{"formula": "hexagonal GaTe", "sg": "P63/mmc", "xc": "r²SCAN+D3(BJ)", "unit-cell parameter a [Å]": 4.068, "unit-cell parameter c [Å]": 17.01, "theoretical density [g/cm3]": 5.376, "nearest-neighbor distance averaged over all atoms [Å]": 2.544, "smallest first-neighbour distance of tellurium [Å]": 2.664, "distance from Te to its farthest first-shell neighbor [Å]": 2.664, "measured": "a = 4.06, c = 16.96 Å (GaS type); GaTe (monoclinic, C2/m): density 5.44 g/cm³"}
{"formula": "VSi", "sg": "P213, no. 198", "xc": "r2SCAN", "DOS near EF (about ±0.2 eV) [states/eV per atom]": 0.445}
{"formula": "CsBiS2", "sg": "R3m, no. 160", "case": "constrained to the TlBiS2 lattice", "xc": "GW (G0W0 from HSE06)", "computed E_gap [eV]": 2.0, "measured": "unstrained CsBiS2 (γ): band gap 1.1 eV"}
{"formula": "Ba2MgS3", "sg": "P-3m1, no. 164", "xc": "HSE06", "remark": "without LO-TO splitting", "maximum zone-center phonon frequency (no LO-TO splitting) [cm-1]": 296}
{"formula": "BaMn2NAs", "sg": "I4mm", "xc": "PBEsol", "bulk modulus B0 [GPa]": 99}
{"formula": "Ti3Rh2Pt", "sg": "P4/mmm", "xc": "PBEsol", "lowest optical-branch frequency at the BZ center (negative for an imaginary mode) [cm-1]": 66.06}
{"formula": "SbTaO4", "sg": "Pnc2, no. 30", "xc": "r²SCAN+D3(BJ)-ATM", "remark": "doubtful", "electron band mass [m₀]": 2.05}
{"formula": "HRhSe2", "sg": "Pmn21, no. 31", "case": "constrained to the HRhS2 lattice", "xc": "r²SCAN+D3(BJ)", "lowest optical-branch frequency at the BZ center (negative for an imaginary mode) [cm-1]": 74.19}
{"formula": "Al3NP2", "sg": "P-4m2, no. 115", "case": "[001] axis strained uniaxially by +1.5%", "xc": "r2SCAN", "computed E_gap [eV]": 0.7}
{"formula": "TaCu2Al", "sg": "P4mm, no. 99", "xc": "MACE-MPA-0 (machine-learned potential)", "lowest optical-branch frequency at the BZ center (negative for an imaginary mode) [cm-1]": 106.0}
{"formula": "SbS2", "sg": "C2/m, no. 12", "case": "(001)-plane biaxial strain: +0.5%", "xc": "SCAN+rVV10", "total energy per atom referenced to zero strain [meV atom⁻¹]": 0.274, "half-trace of the in-plane stress tensor (compression negative) [GPa]": 0.461}
{"formula": "Ba2GeSe4", "sg": "P21/m, no. 11", "xc": "r2SCAN", "mean atomic volume [A^3/atom]": 32, "measured": "volume 30.72 Å³/atom (diffraction)"}
{"formula": "CaScSe2", "sg": "P4/mmm, no. 123", "xc": "HSE06", "DOS near EF (about ±0.2 eV) [states/eV per atom]": 0.275, "mean Fermi speed [10⁵ m/s]": 8.444}
{"formula": "Hf4PtPd", "sg": "P4/mmm, no. 123", "case": "[001] axis strained uniaxially by -2.4%", "xc": "PBEsol", "DOS near EF (about ±0.2 eV) [states/eV per atom]": 0.501, "total energy per atom referenced to zero strain [meV atom⁻¹]": 3.375, "uniaxial tensile stress (negative in compression) [GPa]": -2.599}
{"formula": "Au2CdI4", "sg": "I-42m, no. 121", "xc": "B3LYP+SOC", "mean atomic volume [A^3/atom]": 41}
{"formula": "HfSnSe2Te2", "sg": "C2/m, no. 12", "case": "(100) biaxial strain, ε∥ = +2%, ε⊥ = 0", "xc": "HSE12+SOC", "computed E_gap [eV]": 0.0}